Simulation summary

Lu₄AsP₃ [Pm-3m]
functional: r2SCAN meta-GGA
volume: 21.5 Å³ per atom

B₂ClBr₅ [Pm], pressurized to 1 GPa
functional: HSE06+D3
volume: 28.9 Å³ per atom

γ-trititanium pentaoxide, under uniaxial strain of -1.2% in the [100] direction
functional: PET-MAD-S 1.6 (machine-learned potential)
volume: 10.5 Å³ per atom
observed: unstrained Ti3O5 (C2/c): volume 10.68 Å³/atom (300 K, diffraction)

LuInCr2O8 [P-3m1]
functional: HSE06 hybrid DFT
remark: doubtful: it includes the strain energy of another functional's geometry
energy of formation: -1.87 eV per atom

SrAgAs [P-6m2]
functional: r2SCAN meta-GGA
bulk modulus: 55 GPa

La4Al2O [I4/mmm]
functional: DFT-LDA
density of states within about 0.2 eV of the Fermi level: 0.877 states/eV per atom

rock-salt sodium fluoride [Fm-3m], +0.8% (001) biaxial strain
functional: TASK
mean electron mass: 0.62 electron masses

LaGdNi₄Ga₂ [P-6m2]
functional: PET-OMat-S (machine-learned potential)
energy of formation: -0.52 eV per atom